SrCaTi2O6 in Amm2 | WC | calculated bandgap energy 2.1 eV
LiLaSb2 in P4/nmm, -0.75% biaxial strain in the (001) plane | PET-MAD-S 1.6 (machine-learned potential) | strain energy per atom 0.994 meV per atom | average in-plane stress (tensile positive) -0.800 GPa
MgHgSeTe in R3m | HSE06 | calculated bandgap energy 1.0 eV
fcc indium | vdW-DF-C09 | V/N 26 Å³/atom; vs experimental value: In (I4/mmm): volume = 26.14 Å³/atom (diffraction)